First-principles data

At the DFT-r2SCAN level, Sc3PS2 (Immm, #71) shows a volume of 18 Å³ per atom.
At the GFN1-xTB (tight binding) level, Al4P2AsSb (R3m, #160) shows a volume of 22 Å³ per atom.
According to DFT-HSE06, hcp hafnium metal ((10-10) biaxial strain, ε = +1%) has a volume of 23 Å³ per atom. Experimentally, unstrained Hf (P63/mmc) has a volume of 22.38 Å³/atom (diffraction).
At the DFT-r2SCAN level, Be2Cd3STe4 (Imm2, #44) shows a volume of 27 Å³ per atom.
At the DFT-r2SCAN level, Cs2RbAsF6 (Fm-3m, #225) shows a volume of 21 Å³ per atom.
At the DFT-r2SCAN level, YTeF (C2/m, #12) shows a volume of 24 Å³ per atom.
At the DFT-PBEsol level, RuPdO2 (R-3m) shows a volume of 11 Å³ per atom.
At the DFT-HSE06 level, Ba2SrRuO6 (I4/m) (-1% biaxial strain in the (001) plane) (remark: not the ground state) shows a volume of 15 Å³ per atom.
According to DFT-PBEsol, AgCuGa2 (I4/mmm) has a volume of 15 Å³ per atom.
At the PET-OMat-S (machine-learned potential) level, BaHfP2 (R-3m, #166) shows a volume of 25 Å³ per atom.
At the r²SCAN+rVV10 level, Pb4CdSTe4 (R-3m) shows a volume of 31 Å³ per atom.
According to DFT (LDA), LuPtP (P-6m2, #187) has a volume of 17 Å³ per atom.
According to DFT-PBEsol, BaIn2O4 (Fd-3m, #227) (pressure: 6 GPa) has a volume of 15 Å³ per atom. In the lab, BaIn2O4 (P21/c) at ambient pressure shows a volume of 14.68 Å³/atom (diffraction).
At the DFT-r2SCAN level, cubic BaMoO3 ((001) biaxial strain, ε = +2.4%) shows a volume of 14 Å³ per atom.
According to MACE-MPA-0 (machine-learned potential), Ba2PdH4 (I4/mmm, #139) has a volume of 18 Å³ per atom.
According to DFT-r2SCAN, LaSc2In3N6 (P3m1, #156) has a volume of 13 Å³ per atom.